1. Cs6OTe2 (P-3m1): GGA-PBEsol formation enthalpy -1.07 eV atom⁻¹
2. ordered Zr₀.₅Ti₀.₅NbSi (P4mm): GGA-PBEsol theoretical bandgap 0.00 eV
3. CaPtTe (I4₁md): r²SCAN (remark: without LO-TO splitting) highest Γ-point phonon frequency 194 cm-1
4. Ti₃Sn (Pm3̄m), under biaxial strain of -0.8% in the (001) plane: HSE average volume per atom 17.7 Å^3/atom
5. V₃Te (Pm3̄m): HISS theoretical bandgap 0.00 eV
6. Mg4TaNbN6 (Cm), +2.4% biaxial strain in the (100) plane: HSE theoretical bandgap 3.87 eV
7. CsCuC₂ (P4/mmm): LDA+SOC lowest optical phonon frequency at Γ (imaginary shown as negative) 20.59 cm-1
8. ordered Sn₀.₂₅Ge₁.₇₅Pb (P3m1): GGA-PBEsol B0 46 GPa
9. TaCo₂Cu (P4/mmm): GGA-PBEsol (remark: without LO-TO splitting) highest Γ-point phonon frequency 268 cm-1
10. Pd₅Pb (R32): GGA-PBEsol unit-cell parameter a 4.849 Å, unit-cell edge length c 13.94 Å, mass per unit volume 12.97 g/cm3, mean nearest-neighbor separation 2.783 Å
11. SrMgZrPt₂ (I4̄m2), lattice parameters set to SrMgTiPt₂ values: r²SCAN basal-plane resistivity due to electron-phonon scattering at 300 K 52.71 μΩ·cm, ρph(300 K) along c 56.27 μΩ·cm, total EPC strength λ 0.484, electron mean free path (EMFP) at 300 K 3.619 nm
12. Fe2CoGe (P4/mmm): HSE (remark: doubtful) average volume per atom 12.8 Å^3/atom
13. B2 VRu (Pm-3m), +1.5% biaxial strain in the (110) plane: HSE average volume per atom 13.2 Å^3/atom; vs experiment: unstrained VRu (Pm-3m): volume = 13.50 Å³/atom (diffraction)
14. NbNiIrPt (Pmmm): HSE (remark: without LO-TO splitting) highest Γ-point phonon frequency 202 cm-1
15. Ba₂SrGa₂O₆ (C2/m): GGA-PBEsol lowest optical phonon frequency at Γ (imaginary shown as negative) -51.54 cm-1
16. Sr₄PbS₅ (I4/mmm): PET-MAD-S 1.6 (machine-learned potential) lowest optical phonon frequency at Γ (imaginary shown as negative) 40.15 cm-1
17. ScAlN2 (P3m1), -2.4% biaxial strain in the (0001) plane: PET-OMAD-S (machine-learned potential) directionally averaged lattice thermal conductivity κL at 300 K 68.46 W m-1 K-1, lattice thermal conductivity perpendicular to the c axis at 300 K 83.47 W m-1 K-1, phonon thermal conductivity along the c-axis at 300 K 38.43 W m-1 K-1, orientation-averaged phonon thermal conductivity at 300 K for isotopically pure material 68.50 W m-1 K-1
18. TiIrMgAl (F4̄3m): BLYP theoretical smallest direct gap 1.137 eV
19. InGa₃BBi₅ (R3m): HSE03 theoretical bandgap 0.00 eV
20. Co4CuAgAl2 (Cmmm), +4.5% biaxial strain in the (001) plane: GGA-PBEsol average volume per atom 12.5 Å^3/atom
21. Hf₂SnS₄Se₂ (P3̄m1): rVV10 lowest optical phonon frequency at Γ (imaginary shown as negative) 16.80 cm-1
22. AlB2N3 (I-4m2), +2.25% biaxial strain in the (110) plane: HSE12 theoretical smallest direct gap 5.449 eV
23. potassium zirconate (K₂ZrO₃) (Cmmm): WC theoretical smallest direct gap 2.763 eV
24. Cu₃Te₂ (P3̄m1), lattice parameters set to Ag₃Te₂ values: PBEsol+D3(BJ) near-Fermi-level density of states (DOS, window half-width ≈ 0.2 eV) 0.442 states/eV per atom